Formula; Symmetry; Case; Theory; Remark; Calculated VBM–CBM gap [eV]; expt.
As2Se3; -; nanosheet; HSE06; -; 2.13; -
orthorhombic ordered GeSe0.5Te0.5; Pmn2_1; under +3.38% shear between [001] and [010]; GW (G0W0 from PBEsol); -; 0.60; -
K2TaNbO6; Pm; -; HSE06@PBE; -; 3.77; KTa0.5Nb0.5O3 (alloy): band gap 3.6 eV
orthorhombic ordered Ge0.5Si0.5O2; Cmmm; -2% strain applied along the [001] axis; GW (G0W0 from PBE); -; 5.63; -
cubic GaP; -; -; PBE+D3; -; 1.62; band gap 2.25 eV (p-type)
trigonal ordered Ga0.5Al0.5N; P3m1; -; GW (G0W0 from PBE); -; 4.31; -
AgLiTa2O6; R3; on the lattice of NaLiTa2O6; PBEsol; -; 2.17; -
monoclinic TaVMoSi6; P2; (001) in-plane biaxial strain of -1.2%; PBE; -; 0.00; -
monoclinic Ta3Mo2CrN6; C2/m; (001) in-plane biaxial strain of -1.5%; PBE; -; 0.00; -
cubic HfSiO4; F-43m; -; PBE0; -; 7.10; HfSiO4 (amorphous): band gap 6.0 eV
monoclinic ordered In0.5Al0.5P0.5As0.5; Pm; -1.5% strain applied along the [010] axis; HSE06@PBE; -; 1.62; -
trigonal YAl2N3; P-3m1; -; PBE; -; 0.61; -
cubic Ca3SbN; Pm-3m; uniaxial ε_[110] = +2%, ε_⊥ = 0; GW (G0W0 from PBE); -; 0.82; -
tetragonal Co2PtAl2; I4/mmm; -; LAK; -; 0.00; -
monoclinic AuCr2GaO4; C2/m; (001) plane strained biaxially by +2%, remaining dimensions unchanged; PBEsol; not the ground state; 0.00; -
cubic AlB3As4; P-43m; (001) in-plane biaxial strain of -4.5%; LDA; -; 0.42; -
cubic K3Sb; -; pressure: 1 GPa; PBE; -; 0.91; K3Sb (cubic, Fm-3m): band gap 1.4 eV (p-type)
monoclinic ordered Hf0.5Zr0.5O2; Pc; -; HSE06; -; 5.63; -
trigonal TaC; P3m1; pressure: 4 GPa; r2SCAN; -; 0.00; -
α-Ga2O3; R-3c; +1.5% uniaxial strain along [1-100], other dimensions held; PBEsol+D3; -; 2.52; unstrained Ga2O3 (α, corundum, R-3c): band gap 5.1 eV
trigonal ordered MoSe1.5Te0.5; P3m1; (0001) in-plane biaxial strain of +1%; PBE0@PBE; -; 1.62; MoSe1.5Te0.5 (alloy, P63/mmc): optical gap 1.42 eV (1 layer, photoluminescence peak)
trigonal InGa2PAs2; P3m1; -; HSE06; -; 0.60; -
tetragonal TaTiN2; P4/mmm; (001) in-plane biaxial strain of +2.4%; revPBE; -; 0.00; -
AlBN2; P3m1; -; HSE06@PBE; -; 5.50; -
berthierite (FeSb2S4); -; (001) in-plane biaxial strain of +1.2%; LDA; doubtful: the gap is so narrow that the bands may be crossed or inverted; 0.12; -
rhombohedral AsSbSe2Te; R3m; -; GLLB-SC; doubtful: the k-points may have missed a band edge, or a crossing of bands; 0.60; -
orthorhombic Al3NP2; C222; +1% strain applied along the [100] axis; PBE+D3; doubtful: the gap is so narrow that the bands may be crossed or inverted; 0.10; -
tetragonal LuTaO4; I4_1md; -; r2SCAN; -; 3.80; -
Na5InS4; P21/m; +1.5% biaxial strain in the (010) plane; PBEsol; -; 2.00; -
wurtzite AlSb; P6_3mc; (11-20) in-plane biaxial strain of -0.5%; HSE06@PBE; -; 1.54; unstrained AlSb (F-43m): band gap 1.6 eV
MoPI; P-6m2; -; r2SCAN; -; 0.00; -
NbPtSe4; P2/m; at 1 GPa; optB88-vdW; -; 0.00; -